r2SCAN run on Li2ZrWN4 (space group Pc) (remark: without LO-TO splitting) finished: highest-frequency Γ mode without LO–TO splitting = 907 1/cm
PBEsol+U run on RbMnZrF7 (space group Cmcm) (remark: without LO-TO splitting) finished: highest-frequency Γ mode without LO–TO splitting = 575 1/cm
r2SCAN run on Sc2Si4O11 (space group C2221) (remark: without LO-TO splitting) finished: highest-frequency Γ mode without LO–TO splitting = 1199 1/cm
r²SCAN+U run on Sr2CrVO6 (space group Fm-3m) (remark: without LO-TO splitting) finished: highest-frequency Γ mode without LO–TO splitting = 788 1/cm
r²SCANh run on Na3Li2Cu3Ti4O12 (space group C2/m) (remark: without LO-TO splitting) finished: highest-frequency Γ mode without LO–TO splitting = 762 1/cm
r2SCAN run on Na4Ca(CN2)3 (space group Im-3m) (remark: without LO-TO splitting) finished: highest-frequency Γ mode without LO–TO splitting = 2059 1/cm
r2SCAN run on LiBiS2 (space group Fd-3m) (remark: without LO-TO splitting) finished: highest-frequency Γ mode without LO–TO splitting = 261 1/cm
r2SCAN run on SiO2 (space group I-4) (remark: without LO-TO splitting) finished: highest-frequency Γ mode without LO–TO splitting = 1224 1/cm [experiment: SiO2 (P42/mnm): highest zone-centre phonon = 966.2 cm⁻¹ (Raman)]